{"formula": "Mn2Co3Si", "sg": "P63/mmc", "xc": "PBEsol+SOC", "N(E) within ~0.4 eV of E_F [states/eV per atom]": 1.120, "highest spin moment of any atom [Bohr magnetons]": 3.311, "maximum on-site orbital magnetic moment (absolute value) [Bohr magnetons]": 0.071}
{"formula": "Mo2CrRuN4", "sg": "P3m1", "case": "P3m1 order with 9% unlike pairs", "xc": "DFT (PBEsol)", "N(E) within ~0.4 eV of E_F [states/eV per atom]": 0.627, "energy difference ΔE with respect to the P-3m1 arrangement having 18% dissimilar-atom pairs [meV atom⁻¹]": 62.24}
{"formula": "Ti2Nb2Cr6CoNi", "sg": "P2/m", "xc": "r²SCAN+rVV10", "N(E) within ~0.4 eV of E_F [states/eV per atom]": 1.182}
{"formula": "Fe7Pd9", "sg": "I4/mmm", "case": "+1% biaxial strain in the (110) plane, other dimensions held", "xc": "DFT (PBEsol)", "remark": "not the ground state", "N(E) within ~0.4 eV of E_F [states/eV per atom]": 1.534, "spin polarization near the Fermi level [%]": -12.96, "highest spin moment of any atom [Bohr magnetons]": 3.007, "E_strained − E_unstrained [meV atom⁻¹]": 3.703, "avg. in-plane stress (+ = tension) [GPa]": 4.128}
{"formula": "FePtSe4", "sg": "P21/c", "xc": "TASK", "remark": "doubtful", "N(E) within ~0.4 eV of E_F [states/eV per atom]": 0.653}
{"formula": "MgZrIrCo", "sg": "P42/mmc", "xc": "DFT (r2SCAN)", "N(E) within ~0.4 eV of E_F [states/eV per atom]": 0.345}
{"formula": "V5Ni", "sg": "P63/mmc", "xc": "OFR2", "N(E) within ~0.4 eV of E_F [states/eV per atom]": 1.158}
{"formula": "InGa5N3As3", "sg": "Pmm2", "xc": "DFT (PBEsol)", "N(E) within ~0.4 eV of E_F [states/eV per atom]": 0.057, "VRH shear modulus G [GPa]": 53.90, "E_VRH [GPa]": 136.7, "ν (Hill average)": 0.268, "estimated Vickers hardness (empirical correlation) [GPa]": 8.139, "longitudinal sound speed in the polycrystalline material [km/s]": 5.361}
{"formula": "Fe3Au8", "sg": "C2/m", "case": "spins ferromagnetic", "xc": "DFT (r2SCAN)", "remark": "doubtful: the average over energy may be far from the value at the Fermi level itself, and can even change the other way", "N(E) within ~0.4 eV of E_F [states/eV per atom]": 0.519}
{"formula": "Au2InSn", "sg": "Cm", "xc": "DFT (r2SCAN)", "N(E) within ~0.4 eV of E_F [states/eV per atom]": 0.382}
{"formula": "GeSi4C2", "sg": "R3m", "xc": "GFN1-xTB (tight binding)", "N(E) within ~0.4 eV of E_F [states/eV per atom]": 0.180}
{"formula": "Mn3CoFe6Ni6", "sg": "I4mm", "case": "+3% uniaxial strain along [001], other dimensions held", "xc": "DFT (PBEsol)", "N(E) within ~0.4 eV of E_F [states/eV per atom]": 1.193, "spin polarization near the Fermi level [%]": 6.19, "highest spin moment of any atom [Bohr magnetons]": 3.058, "E_strained − E_unstrained [meV atom⁻¹]": 7.797, "uniaxial stress (tension positive) [GPa]": 7.769}
{"formula": "Nb6C5N", "sg": "P-31m", "xc": "DFT (r2SCAN)", "N(E) within ~0.4 eV of E_F [states/eV per atom]": 0.403}
{"formula": "B1-MoN", "sg": "Fm-3m", "xc": "DFT (PBEsol)", "N(E) within ~0.4 eV of E_F [states/eV per atom]": 0.817}
{"formula": "Nb2RuCu3", "sg": "P63/mmc", "xc": "hybrid DFT (HSE06)", "N(E) within ~0.4 eV of E_F [states/eV per atom]": 0.644, "VRH shear modulus G [GPa]": 46.49, "E_VRH [GPa]": 129.1, "elastic modulus C11 [GPa]": 266.4, "elastic modulus C12 [GPa]": 224.9, "elastic modulus C13 [GPa]": 116.4}
{"formula": "LaIrSi", "sg": "P213", "case": "at 2 GPa", "xc": "OFR2", "N(E) within ~0.4 eV of E_F [states/eV per atom]": 0.385}
{"formula": "Ni4CuSe8", "sg": "F-43m", "xc": "DFT (r2SCAN)", "N(E) within ~0.4 eV of E_F [states/eV per atom]": 0.559}
{"formula": "skutterudite LaOs4As12", "case": "-2.4% uniaxial strain along [111], other dimensions held", "xc": "DFT (PBEsol)", "N(E) within ~0.4 eV of E_F [states/eV per atom]": 0.531, "E_strained − E_unstrained [meV atom⁻¹]": 8.449, "uniaxial stress (tension positive) [GPa]": -6.307}
{"formula": "La4IrO7", "sg": "C2/m", "case": "at 6 GPa", "xc": "DFT (r2SCAN)", "N(E) within ~0.4 eV of E_F [states/eV per atom]": 0.205}
{"formula": "Ba3NbFe2S9", "sg": "P-3m1", "xc": "mBEEF", "N(E) within ~0.4 eV of E_F [states/eV per atom]": 0.450, "spin polarization near the Fermi level [%]": -29.13, "highest spin moment of any atom [Bohr magnetons]": 3.501}
{"formula": "Sr3Cr2O8", "sg": "R-3m", "xc": "mBEEF", "N(E) within ~0.4 eV of E_F [states/eV per atom]": 0.382, "spin polarization near the Fermi level [%]": 100, "highest spin moment of any atom [Bohr magnetons]": 1.021}
{"formula": "Nb2NiAl3", "sg": "P63/mmc", "case": "+2.4% biaxial strain in the (10-10) plane", "xc": "WC", "N(E) within ~0.4 eV of E_F [states/eV per atom]": 0.541}
{"formula": "Ag10Au2In3Bi", "sg": "Pmmm", "xc": "DFT (r2SCAN)", "N(E) within ~0.4 eV of E_F [states/eV per atom]": 0.307}
{"formula": "Ge2Si3C2", "sg": "R3m", "case": "at 4.5 GPa", "xc": "GFN1-xTB (tight binding)", "N(E) within ~0.4 eV of E_F [states/eV per atom]": 0.145}
{"formula": "Ti9O17", "sg": "P-1", "case": "+2% biaxial strain in the (010) plane", "xc": "r²SCAN+D3(BJ)-ATM", "N(E) within ~0.4 eV of E_F [states/eV per atom]": 0.537, "E_strained − E_unstrained [meV atom⁻¹]": 9.399, "avg. in-plane stress (+ = tension) [GPa]": 6.936}
{"formula": "MoRu3NiSi7", "sg": "Pmm2", "xc": "DFT (r2SCAN)", "N(E) within ~0.4 eV of E_F [states/eV per atom]": 0.430}
{"formula": "ordered VS0.4Se0.8Te0.8", "sg": "P3m1", "xc": "rev-vdW-DF2", "N(E) within ~0.4 eV of E_F [states/eV per atom]": 0.783, "spin polarization near the Fermi level [%]": 20.58, "highest spin moment of any atom [Bohr magnetons]": 1.025}
{"formula": "Ti5Pb3", "sg": "P63/mcm", "case": "on the lattice of Ti5Sn3", "xc": "SOGGA", "N(E) within ~0.4 eV of E_F [states/eV per atom]": 0.975}
{"formula": "Ti6Co5Ir", "sg": "Immm", "xc": "DFT (r2SCAN)", "N(E) within ~0.4 eV of E_F [states/eV per atom]": 0.639, "spin polarization near the Fermi level [%]": 65.08, "highest spin moment of any atom [Bohr magnetons]": 1.467}
{"formula": "ZrWN2", "sg": "P-6", "case": "-3% biaxial strain in the (0001) plane", "xc": "DFT (PBEsol)", "N(E) within ~0.4 eV of E_F [states/eV per atom]": 0.169, "E_strained − E_unstrained [meV atom⁻¹]": 41.68, "avg. in-plane stress (+ = tension) [GPa]": -19.47}
{"formula": "Ca7Bi3O2", "sg": "I4/mmm", "case": "+1.6% biaxial strain in the (001) plane", "xc": "DFT (PBEsol)", "N(E) within ~0.4 eV of E_F [states/eV per atom]": 0.471, "E_strained − E_unstrained [meV atom⁻¹]": 2.529, "avg. in-plane stress (+ = tension) [GPa]": 0.983}
{"formula": "Ba2YFe3O8", "sg": "P4/mmm", "case": "-2.25% biaxial strain in the (100) plane, other dimensions held", "xc": "DFT (r2SCAN)", "N(E) within ~0.4 eV of E_F [states/eV per atom]": 0.206, "spin polarization near the Fermi level [%]": -41.29, "highest spin moment of any atom [Bohr magnetons]": 3.999, "E_strained − E_unstrained [meV atom⁻¹]": 12.82, "avg. in-plane stress (+ = tension) [GPa]": -6.987, "expt.": "unstrained Ba2YFe3O8 (P4/mmm): ordered moment = 3.49 μB (for Fe, 295 K, neutron powder diffraction)"}